{"formula": "TiRh4ZnCdAl", "sg": "P4/mmm", "case": "1 + 1 superlattice", "xc": "PET-MAD-S 1.6 (machine-learned potential)", "polycrystalline shear modulus in the Voigt-Reuss-Hill approximation [GPa]": 78.88, "VRH Young's modulus [GPa]": 205.8, "C11 [GPa]": 283.5, "C12 [GPa]": 99.80, "C13 [GPa]": 137.1, "C33 [GPa]": 262.5}
{"formula": "Eu2HFCl2", "sg": "P21/m, monoclinic", "case": "2:2 superlattice", "xc": "r²SCAN", "cell volume per atom [A^3/atom]": 18.9}
{"formula": "delta-AuSn", "xc": "PET-OMAD-S (machine-learned potential)", "cell volume per atom [A^3/atom]": 22.5, "experimental value": "volume 22.35 Å³/atom (diffraction)"}
{"formula": "ScTiAu2", "sg": "Pmm2, orthorhombic", "case": "1:1 superlattice", "xc": "r²SCAN", "remark": "doubtful", "polycrystalline shear modulus in the Voigt-Reuss-Hill approximation [GPa]": 33.15, "VRH Young's modulus [GPa]": 90.91, "highest phonon frequency at q = 0 for the cell used in the calculation [1/cm]": 215.0, "isotropic Poisson ratio (VRH)": 0.371, "isotropic aggregate V_P [km/s]": 3.824, "isotropic aggregate V_S [km/s]": 1.730}
{"formula": "Pd2In3", "sg": "P-3m1, trigonal", "xc": "r²SCAN", "density of states within about 0.4 eV of the Fermi energy [states/eV per atom]": 0.267}
{"formula": "Ba2H2O2BrCl", "sg": "P3m1, trigonal", "case": "1:1 superlattice", "xc": "PBEsol+D3(BJ)", "calculated band-gap energy [eV]": 4.45}
{"formula": "ordered MoSi0.5Ge1.5", "sg": "Amm2, orthorhombic", "xc": "PBEsol+DMFT", "largest long-lived d-shell local moment in the paramagnetic state [μB]": 0.056, "max. instantaneous d moment [μB]": 1.700, "quasiparticle mass renormalisation": 1.064}
{"formula": "HfMn4Zn", "sg": "F-43m, cubic", "xc": "PBEsol+DMFT", "largest long-lived d-shell local moment in the paramagnetic state [μB]": 0.686, "max. instantaneous d moment [μB]": 2.135, "quasiparticle mass renormalisation": 1.811}
{"formula": "BaSi2 (barium disilicide)", "sg": "P6/mmm, hexagonal", "xc": "HSE06", "calculated band-gap energy [eV]": 0.00, "experimental value": "BaSi2 (orthorhombic BaSi2 type, Pnma): band gap 1.3 eV (300 K, indirect)"}
{"formula": "TaTiSi", "sg": "P4/nbm, tetragonal", "case": "2:2 superlattice", "xc": "PET-MAD-S 1.6 (machine-learned potential)", "B_0 [GPa]": 151}
{"formula": "AcHClI", "sg": "R3m, rhombohedral", "xc": "HSE06+BSE", "ground-state direct-exciton binding energy [eV]": 0.521, "spectral position of the lowest-energy bright exciton [eV]": 4.445, "n at 589 nm including e–h interaction": 2.239}
{"formula": "Os4Ga", "sg": "I4/m, tetragonal", "xc": "PET-MAD-S 1.6 (machine-learned potential)", "C44 [GPa]": 181.4, "highest phonon frequency at q = 0 for the cell used in the calculation [1/cm]": 212.0, "isotropic Poisson ratio (VRH)": 0.292, "isotropic aggregate V_P [km/s]": 5.191, "isotropic aggregate V_S [km/s]": 2.814, "elastic Debye temperature θ_D [K]": 387.6}
{"formula": "SiC (silicon carbide)", "sg": "Cmmm, orthorhombic", "xc": "r²SCAN", "a [Å]": 3.830, "b lattice parameter [Å]": 9.634, "c-axis length [Å]": 3.148, "D_calc [g/cm^3]": 2.293, "mean nearest-neighbour (NN) spacing [Å]": 1.623, "mean separation ⟨d⟩ between silicon and its 2 closest neighbors [Å]": 1.876, "experimental value": "SiC (4H, P63mc): density 3.16 g/cm³"}
{"formula": "CsRbMg2Sb2", "sg": "P4mm, tetragonal", "xc": "PBEsol", "cell volume per atom [A^3/atom]": 34.4}
{"formula": "InN", "sg": "P42/mnm", "xc": "B1WC", "calculated band-gap energy [eV]": 0.77, "experimental value": "InN (P63mc): band gap 0.68 eV (300 K, direct)"}
{"formula": "LuScSe4", "sg": "P4mm, tetragonal", "case": "1:1 superlattice", "xc": "MS0", "remark": "doubtful: it includes the strain energy of another functional's geometry", "formation energy [eV/atom]": -1.43}
{"formula": "ZrTiPt2Si4", "sg": "Amm2, orthorhombic", "case": "1:1 superlattice", "xc": "HSE06", "cell volume per atom [A^3/atom]": 15.8}
{"formula": "AgPtB", "sg": "P-6m2, hexagonal", "case": "2:2 superlattice", "xc": "LDA", "density of states within about 0.4 eV of the Fermi energy [states/eV per atom]": 0.300}
{"formula": "Cs2LaScCd2S6", "sg": "Amm2, orthorhombic", "case": "2:2 superlattice", "xc": "HSE12s", "calculated band-gap energy [eV]": 3.42}
{"formula": "ordered Si0.5Ge0.5", "sg": "P21, monoclinic", "case": "2:2 superlattice", "xc": "PBEsol", "onset energy of strong light absorption (abs. coeff. 10/μm) [eV]": 1.216, "R(589 nm) [%]": 63.93, "n at 589 nm": 6.478, "extinction coefficient κ (λ = 589 nm)": 3.990, "n at 193 nm": 0.685, "extinction coefficient κ (λ = 193 nm)": 2.659}
{"formula": "Ag3Au3Sn2", "sg": "Pmm2", "case": "1 + 1 superlattice", "xc": "PET-MAD-S 1.6 (machine-learned potential)", "cell volume per atom [A^3/atom]": 19.3}
{"formula": "MnFeCo6Ga4", "sg": "Cmmm, orthorhombic", "case": "1:1 superlattice", "xc": "PET-OMat-S (machine-learned potential)", "polycrystalline shear modulus in the Voigt-Reuss-Hill approximation [GPa]": 75.76, "VRH Young's modulus [GPa]": 197.4, "isotropic Poisson ratio (VRH)": 0.303, "isotropic aggregate V_P [km/s]": 5.558, "isotropic aggregate V_S [km/s]": 2.955, "elastic Debye temperature θ_D [K]": 431.1}
{"formula": "SnPbO2", "sg": "Pma2, orthorhombic", "case": "1:1 superlattice", "xc": "LDA", "cell volume per atom [A^3/atom]": 17.5}
{"formula": "beta-molybdenum digermanide", "xc": "LDA", "cell volume per atom [A^3/atom]": 14.5, "experimental value": "MoGe2 (Pnma): volume 15.65 Å³/atom (diffraction)"}